- Ba2HfRuO6 [Fm-3m], -0.75% uniaxial strain along [001]: DFT (PBEsol) volume 13.3 Å³/atom
- Al3InP4 [Amm2], +2.25% uniaxial strain along [100]: DFT (PBE) εs 11.4
- KLaRu2O6 [Amm2], +4.5% biaxial strain in the (001) plane, other dimensions held: rev-vdW-DF2 strain energy Es 62.33 meV per atom, average in-plane normal stress (+ tensile, − compressive) 16.02 GPa
- Fe2PtPdNi8 [Pm], uniaxially strained by -3% along [001]: EAM (force field) volume 11.5 Å³/atom
- Ba2TiRuO6 [P4/mmm]: DFT (r2SCAN) mean density of states in a window of roughly ±0.2 eV centred on EF 0.395 states/eV per atom
- Pd3Nb2Te8 [Pbam]: PET-OMat-S (machine-learned potential) (remark: without LO-TO splitting) ω_max(Γ) 234 cm⁻¹
- ordered Sn0.25Ge0.75 [P63mc], uniaxially strained by -1.5% along [0001]: SCAN calculated energy gap 0.00 eV
- WHfSe2Te2 [P-6m2], uniaxial ε_[11-20] = +2%, ε⊥ = 0: r²SCAN+D3(BJ) avg. NN distance rNN 2.704 Å, shortest Se–neighbor distance in the first coordination shell 2.587 Å, maximum first-shell Se–neighbour separation r_max 2.605 Å
- MoNb5N6 [Cmmm]: DFT (PBE) volume 10.6 Å³/atom
- Mg14SnSb [Amm2], -2.4% isotropic strain within the (001) plane: AM05 mean density of states in a window of roughly ±0.4 eV centred on EF 0.424 states/eV per atom
- SrZrZn4Sb4 [P2/m], +1.5% isotropic strain within the (001) plane: PET-OMat-S (machine-learned potential) volume 25.7 Å³/atom
- ordered Mg0.5Cd0.5GaAlO4 [Imm2], uniaxial ε_[100] = +2%, ε⊥ = 0: DFT (PBEsol) strain energy Es 3.440 meV per atom, uniaxial stress (tension positive) 5.563 GPa
- Ag6InSn [P4/mmm], +3% biaxial strain parallel to (001), zero out-of-plane strain: DFT-LDA average in-plane normal stress (+ tensile, − compressive) 6.356 GPa
- zinc-blende GaSb: PET-MAD-S 1.6 (machine-learned potential) ΔHf -0.24 eV/atom; vs experiment: formation enthalpy = -41.9 kJ/mol
- CrGa4 [Immm], on the lattice of MoGa4: DFT (PBE) spin polarisation near the Fermi level 11.60 %
- RhCo [P-6m2], +1.2% isotropic strain within the (10-10) plane: DFT (PBEsol) mean density of states in a window of roughly ±0.2 eV centred on EF 1.173 states/eV per atom, mean Fermi speed 3.459 10⁵ m/s, spin polarisation near the Fermi level -11.07 %, largest single-site spin moment (m_max) 1.921 Bohr magnetons, strain energy Es 4.789 meV per atom, average in-plane normal stress (+ tensile, − compressive) 5.361 GPa
- ordered Cd0.75Hg0.25Te [Cm], -0.5% isotropic strain within the (010) plane: DFT (PBEsol) maximum first-shell Te–neighbour separation r_max 2.818 Å, strain along the (010) plane normal 0.521 %
- TiTaN2 [P-3m1]: DFT (PBE) calculated energy gap 0.00 eV
- A15 Nb3Sb, uniaxially strained by +1% along [110]: DFT (PBE) volume 18.5 Å³/atom; vs experiment: unstrained Nb3Sb (Pm-3n): volume = 18.19 Å³/atom (diffraction)
- ScFeGe [P-62m], spin-restricted: DFT (PBEsol) mean density of states in a window of roughly ±0.4 eV centred on EF 0.848 states/eV per atom
- PtPd4CoSi3 [Pm]: RPBE volume 14.4 Å³/atom
- Ga4Al3As7 [Cm], +2.4% biaxial strain parallel to (100), zero out-of-plane strain: GFN1-xTB (tight binding) strain energy Es 10.65 meV per atom, average in-plane normal stress (+ tensile, − compressive) 2.903 GPa
- TaW4 [C2/m]: DFT-LDA mean density of states in a window of roughly ±0.2 eV centred on EF 0.385 states/eV per atom
- Fe3PtB4 [Pm]: BLYP magnetization M 0.26 μB/atom
- WMo [Cmmm]: DFT-LDA mean density of states in a window of roughly ±0.2 eV centred on EF 0.547 states/eV per atom, mean Fermi speed 7.793 10⁵ m/s
- Ni3Cu [I4/mmm], uniaxially strained by -1.5% along [110]: DFT (PBE) average strain perpendicular to the loading direction 0.447 %
- AlP [F-43m], in the AlAs lattice: PBE+D3(BJ) (remark: without LO-TO splitting) ω_max(Γ) 387 cm⁻¹; vs experiment: unstrained AlP (F-43m): zone-centre TO phonon = 54.6 meV (300 K)
- ordered Cd0.25Zn0.75Te [Cm], -2.25% isotropic strain within the (001) plane: DFT (PBEsol) maximum first-shell Cd–neighbour separation r_max 2.770 Å, strain along the (001) plane normal 2.277 %
- ScTeCl, two-dimensional (2D) nanosheet: DFT (r2SCAN) avg. NN distance rNN 2.453 Å, vertical distance between the top and bottom atoms 5.941 Å, unit cell dimension a 4.477 Å
- CsSr2AsCl2 [P-6m2]: WC directional harmonic mean hole mass ⟨1/mh*⟩⁻¹ 0.972 m_0
- rhombohedral Sb [R-3m], uniaxially strained by -0.75% along [0001]: PET-OMat-S (machine-learned potential) volume 31.9 Å³/atom; vs experiment: unstrained Sb (R-3m): volume = 29.99 Å³/atom (78 K, diffraction)
- Mn2FeCo [P4mm], +1.5% biaxial strain parallel to (110), zero out-of-plane strain: DFT (PBEsol) mean density of states in a window of roughly ±0.2 eV centred on EF 0.938 states/eV per atom, mean Fermi speed 1.899 10⁵ m/s, spin polarisation near the Fermi level 56.41 %, largest single-site spin moment (m_max) 2.622 Bohr magnetons